DFT results

crystal & symmetry & system & method & remark & result & measured \\
\hline
ZnMgRb2F6 & No. 123 & +1.5% biaxial strain in the (001) plane & HSE06@PBE & - & theoretical band-gap energy 7.11 eV & - \\
AlGa2In3As6 & No. 156 & - & DFT-HSE06 & - & theoretical minimum direct band gap 0.539 eV & - \\
Pt2Mo-type VNi2 & Immm & +0.75% biaxial strain in the (010) plane & PET-OMAD-S (machine-learned potential) & - & volume 11.0 Å^3/atom & unstrained VNi2 (Immm): volume 11.57 Å³/atom (diffraction) \\
TiMo & R-3m & - & LAK & - & volume 17.0 Å^3/atom & - \\
TaTe2 & R3m & - & r2SCAN+rVV10 & - & volume 27.5 Å^3/atom & TaTe2 (C2/m): volume 26.32 Å³/atom (diffraction) \\
NiZr3Si4 & No. 6 & - & MACE-MPA-0 (machine-learned potential) & - & volume 16.4 Å^3/atom & - \\
TaZrGe2 & No. 25 & at 5 GPa & DFT (LDA) & - & theoretical band-gap energy 0.00 eV & - \\
PdSb2 & No. 15 & - & DFT-PBEsol & - & a-axis length 7.259 Å; b-axis lattice constant 6.769 Å; unit-cell parameter c 6.772 Å; D_calc 7.883 g/cm³; mean NN distance 2.592 Å; conventional unit-cell parameter β 117.6 degrees & PdSb2 (pyrite, Pa-3): density 8.625 g/cm³ (298 K) \\
HfGeO4 & No. 115 & - & PBEsol+U & doubtful & hole conductivity effective mass (directional harmonic mean) 1.542 m₀ & - \\
wurtzite GaN & No. 186 & -2.4% uniaxial strain along [1-100] & PET-OMAD-S (machine-learned potential) & - & lowest zone-centre optic mode frequency (negative when imaginary) 129.3 cm-1 & - \\
Ga3InO6 & No. 146 & +2.4% uniaxial strain along [0001] & revPBE & - & theoretical band-gap energy 1.82 eV & In0.5Ga1.5O3 (alloy, monoclinic beta-Ga2O3 type (dominant), C2/m): band gap 4.55 eV (film) \\
Sn2HfSr3O9 & No. 123 & on the lattice of Sr3HfTi2O9 & mBJ & - & electron effective mass 0.37 m₀ & - \\
TaSbO5 & No. 107 & - & PET-MAD-S 1.6 (machine-learned potential) & - & volume 18.3 Å^3/atom & - \\
W2S3Se & - & atomically thin sheet, +4% uniaxial strain along a shortest lattice vector & Stillinger-Weber (force field) & - & energy difference ΔE with respect to the unstrained lattice 16.64 meV per atom; σ2D (uniaxial, tensile positive) 4.468 N/m & - \\
SnCdO3 & No. 155 & +1.6% biaxial strain in the (11-20) plane & DFT-PBEsol & - & perpendicular strain ε⊥ along the (11-20) normal -1.676 % & - \\
SnC2O6 & No. 21 & - & SCAN & doubtful: it includes the strain energy of another functional's geometry & ΔHf -0.93 eV/atom & - \\
ZrTa2MoSi8 & C222 & - & PET-OMAD-S (machine-learned potential) & without LO-TO splitting & maximum zone-center phonon frequency (no LO-TO splitting) 406 cm-1 & - \\
AgSb3 & Pm-3m & on the lattice of AgBi3 & DFT-PBEsol & doubtful & average vF 5.725 10⁵ m/s & - \\
BaFCl & No. 129 & -1% biaxial strain in the (100) plane & AM05 & - & hole conductivity effective mass (directional harmonic mean) 1.473 m₀; energy difference ΔE with respect to the unstrained lattice 1.164 meV per atom; average in-plane normal stress (+ tensile, − compressive) -0.819 GPa & - \\
Ni6FeMn & No. 225 & - & PET-OMat-S (machine-learned potential) & - & polycrystalline shear modulus in the Voigt-Reuss-Hill approximation 92.58 GPa; modulus of elasticity (Hill average) 238.1 GPa; C11 256.8 GPa; C12 149.7 GPa; C44 133.6 GPa & - \\
delta3-MoN & - & +3.6% uniaxial strain along [0001] & DFT-PBEsol & - & volume 10.0 Å^3/atom & unstrained MoN (P63mc): volume 10.01 Å³/atom (diffraction) \\
Mn3Al & Fm-3m & - & DFT (LDA) & not the ground state & magnetic moment 0.43 μB per atom & - \\
BiNbLi2O6 & No. 146 & - & DFT (LDA) & - & electron effective mass 0.61 m₀ & - \\
Cu2CdTiS4 & I-42m & -1.5% biaxial strain in the (110) plane & HSEsol & - & theoretical band-gap energy 1.68 eV & - \\